Calculated properties

1. MgO (Fm-3m), (001) surface, 8.5 Å film: revPBE (remark: doubtful: it includes the strain energy of another functional's geometry) surface energy γ 0.7 J/m^2 [experiment: surface energy = 1.15 J/m² (single crystal, (001) face, 298 K, in air, cleavage)]
2. Nb<sub>2</sub>CN (Pmmn, no. 59), (001) surface, 12.5 Å slab: PBEsol surface energy γ 2.2 J/m^2
3. MoSnS<sub>2</sub>Se<sub>2</sub> (Pm, no. 6): PBE+D3(BJ) cell volume per atom 21 Å^3/atom
4. orthorhombic MoB, (001) surface, 6.1 Å slab: CHGNet 0.3.0 (machine-learned potential) surface energy γ 2.1 J/m^2
5. Hf3P2 (Pnma): PBEsol DOS within ~0.4 eV of E<sub>F</sub> 0.443 states/eV per atom
6. InGaSe2 (P-3m1), sheet, 1 layer: HSE06@PBE (remark: doubtful) VBM depth below vacuum 6.5 eV
7. AgNaO (I4/mmm, no. 139): PBE+D3 calculated band-gap energy 1.3 eV
8. ZnNa<sub>6</sub>Ge<sub>2</sub> (C2/m, no. 12): PBEsol DOS within ~0.2 eV of E<sub>F</sub> 0.098 states/eV per atom
9. Ga<sub>2</sub>InN<sub>3</sub> (Cm, no. 8), (010) surface, 10.0 Å slab: PBE+D3(BJ) electron affinity (EA) 4.3 eV
10. α-PtO<sub>2</sub> (P-3m1, no. 164): PBE+D3(BJ) a 3.146 angstrom, unit cell dimension c 4.148 angstrom [experiment: a = 3.08, c = 4.19 Å (hexagonal)]
11. HgCdSeTe (R3m, no. 160), (11-20) surface, 6.7 Å slab: PBEsol calculated band-gap energy 0.9 eV
12. Sn2PbS2Se (Cmcm): PBEsol mean separation ⟨d⟩ between tin and its 6 closest neighbors 2.922 angstrom
13. NaC (I41/acd), Sr substituting for Na, 12.5% Sr: PBEsol a 6.748 angstrom, unit cell dimension c 12.78 angstrom, average distance from the dopant site to its 6 nearest neighbors 2.704 angstrom, lattice volume change on a per-atom basis 3.151 %
14. LiMnRhO4 (Imma), neutral Mn-on-Rh antisite, 28-atom cell: r²SCAN M<sub>tot</sub> per cell 14.06 μB, maximum spin magnetic moment on a single atom 2.757 μB
15. ordered K<sub>0.5</sub>Na<sub>0.5</sub>H, (110)-oriented film, ≈10-Å-thick layer, film plane {100} in the underlying cubic frame, outermost K exchanged for Tl: LAK electron affinity (EA) 1.5 eV
16. GaScGeSiO<sub>7</sub> (P1, no. 1): PBEsol (remark: doubtful) direction-averaged hole mass m<sub>h</sub> (harmonic mean) 2.952 mₑ
17. ordered Cd<sub>0.75</sub>Mg<sub>0.25</sub>Se (R-3m, no. 166), neutral magnesium interstitial, vs. pure elements, 32 atoms/cell: SevenNet-l3i5 (machine-learned potential) E<sub>form</sub> 0.2 eV
18. In<sub>3</sub>AsSb<sub>2</sub> (P-3m1, no. 164), selenium-on-arsenic substitution, sublattice concentration 1/4: PET-OMAD-S (machine-learned potential) substitution energy -0.8 eV
19. CrGe<sub>2</sub>Se<sub>2</sub>S (Immm, no. 71): r²SCAN crystallographic density D<sub>x</sub> 5.299 g/cm³, average nearest-neighbor distance ⟨d<sub>NN</sub>⟩ 2.644 angstrom, a 3.832 angstrom, length of lattice vector b 5.485 angstrom, unit cell dimension c 11.55 angstrom, mean separation ⟨d⟩ between selenium and its 6 closest neighbors 2.748 angstrom
20. ordered As<sub>2</sub>S<sub>1.5</sub>Se<sub>1.5</sub> (Cm, no. 8), 2D sheet, number of layers: 2: PBE+D3(BJ) average nearest-neighbor distance ⟨d<sub>NN</sub>⟩ 2.443 angstrom, thickness excluding van der Waals radii 12.23 angstrom, average layer-to-layer distance 6.548 angstrom
21. gray selenium (Se): r2SCAN+D4 calculated maximum gap around the Fermi energy 0.776 eV, calculated HOMO-LUMO energy gap ΔE<sub>HL</sub> 0.776 eV [experiment: band gap = 1.84 eV (gray, helical chains)]
22. PtIrSi<sub>2</sub> (Pmn2<sub>1</sub>, no. 31), (100) surface, 5.3 Å slab: PBEsol surface energy γ 2.1 J/m^2
23. tetradymite-type Sb<sub>2</sub>SeTe<sub>2</sub>, 2D sheet, 1 ML: r2SCAN+D4 calculated minimum vertical band gap 1.076 eV [experiment: bulk Sb2SeTe2 (R-3m): band gap = 0.34 eV (296 K, optical transmission)]
24. WMoSe4 (P-6m2), Cr substituting for Mo, under -1.2% of biaxial strain in the (0001) plane, 1 in 4: PET-OMat-S+D3(BJ) (machine-learned potential) substitution energy 0.6 eV